Calculated properties

ordered Hf0.25Zr0.75N (P4/mmm), +2.4% biaxial strain in the (001) plane, other dimensions held by RPBE => density of states at the Fermi level 0.327 states/eV per atom
SnWO5 (Pmc21), +3% biaxial strain in the (100) plane, other dimensions held by HSE => calculated band gap 3.7 eV
Y2GaP3 (P-6m2) by GGA-PBEsol (remark: doubtful) => density of states within about 0.2 eV of the Fermi level 0.304 states/eV per atom
Pb3HfZr2Se9 (P3m1) by PET-OMat-S (machine-learned potential) => formation energy -0.9 eV per atom
Cd3Zn2S3Se2 (Cm), +1.5% uniaxial strain along [001] by GGA-PBEsol => mean electron effective mass 0.10 electron masses
CuInF4 (Cmmm) by PBE+U => net magnetic moment 0.0 μB per atom
RbCdScN2 (P-4m2), on the lattice of RbMgScN2 by GGA-PBE => static dielectric constant 13
ordered W0.25Mo0.75O3 (Pm) by vdW-DF-C09 => hole mass (harmonic mean over directions) 1.740 m_e
boron nitride (BN) (P63/mmc), started as NiAs type by r²SCAN (remark: doubtful: it includes the strain energy of another functional's geometry) => energy relative to the Fmm2 structure 1967 meV/atom
Li3Co2AgO6 (C2/m) by GGA-PBEsol => formation energy -1.3 eV per atom
HfSnTe4 (I-4), -1.2% biaxial strain in the (001) plane by GGA-PBE => strain normal to the (001) plane 1.123 %
PbBr2 (Cmce), +1% biaxial strain in the (001) plane by HSE => calculated band gap 3.2 eV [measured: unstrained PbBr2 (Pnma): band gap 4.23 eV (from exciton spectrum)]
β′-AuZn, -3.6% biaxial strain in the (001) plane by LDA (remark: without LO-TO splitting) => highest zone-center phonon frequency 163 cm⁻¹
AgC12 (P6/mmm) by LDA => calculated band gap 0.0 eV
In5Al2PAs6 (Imm2) by HSEsol => calculated smallest direct gap 1.012 eV
Be3Cu (C2/m), -3% biaxial strain in the (010) plane by LDA => lattice constant a 7.617 Å, lattice constant b 2.786 Å, lattice constant c 6.895 Å, density 4.546 g/cm³, mean distance to the nearest neighbour 2.189 Å, shortest distance from Cu to its first shell of neighbours 2.227 Å
Pt6AgIn (P4/mmm), +1% biaxial strain in the (110) plane by r²SCAN => density of states within about 0.2 eV of the Fermi level 0.874 states/eV per atom, energy relative to the unstrained cell 2.735 meV/atom, mean in-plane stress, positive in tension 2.783 GPa
AlB2-type molybdenum diboride, +2.25% shear strain between [0001] and [11-20] by r²SCAN => density of states within about 0.2 eV of the Fermi level 0.476 states/eV per atom, mean Fermi velocity 6.636 10⁵ m/s, energy relative to the unstrained cell 2.101 meV/atom, shear stress 3.461 GPa
rock-salt SrTe (Fm-3m), -2.4% biaxial strain in the (111) plane by GGA-PBE => calculated smallest direct gap 2.240 eV [measured: unstrained SrTe (Fm-3m): smallest direct gap 3.6 eV (optical spectroscopy)]
AgPO3 (R3m) by GGA-PBEsol => volume 14 Å³ per atom [measured: AgPO3 (P21/c): volume 13.11 Å³/atom (diffraction)]
3C-silicon carbide (F-43m), +1% uniaxial strain along [110] by GLLB-SC => mean electron effective mass 0.31 electron masses [measured: unstrained SiC (zincblende, F-43m): electron mass 0.31 m_e]
PbGeC2 (P-4m2), +2% uniaxial strain along [110] by PET-OMat-S (machine-learned potential) (remark: without LO-TO splitting) => highest zone-center phonon frequency 609 cm⁻¹
TiPdSi2 (Pmc21), -1.2% uniaxial strain along [001] by GGA-PBE => density of states within about 0.2 eV of the Fermi level 0.434 states/eV per atom, energy relative to the unstrained cell 0.551 meV/atom, uniaxial stress, positive in tension -0.987 GPa
InGaScAlO6 (R3) by SevenNet-l3i5 (machine-learned potential) => formation energy -2.4 eV per atom
ordered HgSe0.5Te0.5 (P3m1) by PET-OMat-S (machine-learned potential) (remark: without LO-TO splitting) => highest zone-center phonon frequency 146 cm⁻¹
PdNi3Si4 (Pm), -1.2% uniaxial strain along [001] by r²SCAN => density of states within about 0.2 eV of the Fermi level 0.242 states/eV per atom, energy relative to the unstrained cell 1.006 meV/atom, uniaxial stress, positive in tension -2.020 GPa
Ni3Fe (Pmmn), +3% shear strain between [100] and [001] by GGA-PBEsol => density of states within about 0.2 eV of the Fermi level 0.862 states/eV per atom, spin polarisation near the Fermi level -62.76 %, largest spin moment on one atom 2.712 μB, energy relative to the unstrained cell 2.387 meV/atom, shear stress 2.405 GPa [measured: unstrained Ni3Fe (Cu3Au type, Pm-3m): ordered moment 2.97 μB (for Fe, ordered, neutron diffraction)]
ordered Hf0.5Ti0.5O2 (Cmmm), on the lattice of GeTiO4 by GGA-PBEsol (remark: without LO-TO splitting) => highest zone-center phonon frequency 976 cm⁻¹
Pb2SiGeO8 (Pm) by GGA-PBE => volume 12 Å³ per atom
Sc2GaAlO6 (Cm), on the lattice of In2GaAlO6 by GGA-PBEsol => calculated smallest direct gap 3.430 eV
VMoS4 (P-6m2) by r2SCAN+rVV10 => net magnetic moment 0.2 μB per atom
YF3 (Pm-3m), started as Pm-3m by GGA-PBEsol => volume 20 Å³ per atom [measured: YF3 (Pnma): volume 11.96 Å³/atom (diffraction)]